Computed values

* indium antimonide (P6₃/mmc, #194): PET-OMat-S (machine-learned potential) bulk elastic modulus 44 GPa; vs measured: InSb (zincblende, F-43m): bulk modulus 46.5 GPa (ultrasonic)
* germanium disulfide (P4₂/nmc, #137), ε_biax = -4.5% in the (001) plane: GW (G₀W₀@PBE) calculated minimum direct band gap 2.817 eV
* anatase hafnium oxide (I4₁/amd, #141): DFT-r2SCAN volume per atom 14.0 Å³/atom; vs measured: HfO2 (P21/c): volume 11.53 Å³/atom (diffraction)
* lanthanum tantalate (P4̄m2, #115), cell parameters taken from YTaO₄: DFT-PBE (remark: without LO-TO splitting) highest Γ-point phonon frequency 711 cm-1; vs measured: unstrained LaTaO4 (P21/c): highest zone-centre phonon 832 cm⁻¹ (polycrystal, 97.5% dense, infrared reflectivity fit)